DFT results

PBE run on Al5PAs2Sb2 (Cm), Te_Sb center (site 1 of 2), 1 in 6 finished: lattice constant a = 13.73 Å, lattice constant b = 4.163 Å, lattice constant c = 10.19 Å, mean distance from the doped site to its 4 nearest neighbours = 2.747 Å, change in volume per atom = 0.048 %
r2SCAN run on ordered In0.75Ga0.25P (Amm2), V_P⁰ center (next to 1 Ga and 3 In), 32-atom cell, from the pure elements finished: formation energy = 2.79 eV
HSE06@PBE run on ordered Al0.75Ga0.25As (P-43m) finished: calculated band gap = 1.87 eV [experimental value: Al0.75Ga0.25As (alloy, F-43m): band gap 2.0 eV (300 K, indirect, Schottky barrier photoresponse)]
PBE run on hexagonal lithium peroxide, (11-20) surface plane, 7.9 Å film finished: calculated smallest direct gap = 1.873 eV [experimental value: bulk LiO (P63/mmc): optical gap 3.0 eV (powder, 295 K, UV/Vis diffuse reflectance)]
PBEsol run on InGaSb2 (P3m1), (11-20) surface, 8.9 Å film finished: mean distance to the nearest neighbour = 2.679 Å, distance between the film's outermost nuclei = 7.532 Å, shortest distance between two atoms = 2.613 Å
LDA run on WSeTe (P-3m1), two-dimensional (2D) nanosheet, 2 layers finished: ionization potential = 4.29 eV
PBE+D3 run on hexagonal diamond (carbon) finished: calculated band gap = 3.47 eV [experimental value: C (diamond, Fd-3m): band gap 5.33 eV (298 K)]
PBE run on ordered Sc0.6In0.4N, slab model of the (100) surface, about 9 Å thick ({211} on the underlying cubic axes), with Ga for the outermost Sc finished: ionization potential = 4.57 eV